| formula | space group | system | measured | functional | remark | theoretical energy band gap [eV] |
|---|---|---|---|---|---|---|
| InAl4AsPSb3 | Cm | - | - | SOGGA11-X | - | 3.04 |
| Co2PtTiSi2 | P-4m2 | at the lattice parameters of Co2PtNiSi2 | - | OFR2 | - | 0.00 |
| Ti2Fe2Ir2AlGa | P-4m2 | - | - | LDA | - | 0.00 |
| Pt2NiAgCo8 | P2/m | [010] axis strained uniaxially by +2% | - | HISS | - | 0.00 |
| Sc2CoNiZn2 | Pmma | - | - | r2SCAN | - | 0.00 |
| CdZn2SSe2 | Imm2 | - | - | LDA | - | 0.91 |
| Ca2Pt2In | C2/c | +1.5% biaxial strain parallel to (100), zero out-of-plane strain | - | HSE06 | - | 0.00 |
| FeCo4Pt6Cu | Pmm2 | - | - | HSEsol | - | 0.00 |
| CsRbOsO4 | I-4 | I-4 order with 100% unlike pairs | - | LDA | - | 1.08 |
| CsScMnI6 | P312 | (0001) plane strained biaxially by +1.5% | - | PBEsol | - | 1.65 |
| Fr9Bi2Sb | Immm | - | - | HISS | - | 0.31 |
| CsCl-type SnTe | - | pressure: 4 GPa | SnTe (rock salt, Fm-3m) at ambient pressure: band gap 0.18 eV | HSEsol | - | 0.00 |
| Cd5BeS3Te3 | Cm | - | - | HSE06 | - | 1.67 |
| rock-salt NiO | - | (001) plane strained biaxially by +0.8% | unstrained NiO (rocksalt (cubic), Fm-3m): band gap 4.0 eV | HSEsol | not the ground state | 2.77 |
| Lu8O8H7F | R3m | pressure: 15 GPa | - | HSE06 | - | 4.35 |
| PdTe2 | P-3m1 | -3% biaxial strain in the (10-10) plane | unstrained PdTe2 (C6, P-3m1): band gap 0 eV (a metal, no gap) | MGGAC | - | 0.00 |
| Ba2SrScO6 | Fm-3m | pressure: 4 GPa | - | r2SCAN | - | 0.00 |
| CsAgCdTe2 | I-4m2 | - | - | HSE06 | - | 1.79 |
| AgC2N3 | Pnma | - | - | vdW-DF-cx | - | 3.55 |
| C3H6Cl6Si3 | P-1 | pressure: 0.5 GPa | - | HSE06+D3(BJ) | - | 6.59 |
| TiNi6Ge6 | P6/mmm | - | - | HISS | - | 0.00 |
| ScSn2TaO6 | Fm-3m | - | - | HSE06 | - | 2.79 |
| Ba2LuBiO6 | P4/mmm | P4/mmm order with 33% unlike pairs | - | PBEsol | - | 0.00 |
| Sn2Si4C5Ge | Pmm2 | pressure: 10 GPa | - | PBEsol | - | 0.00 |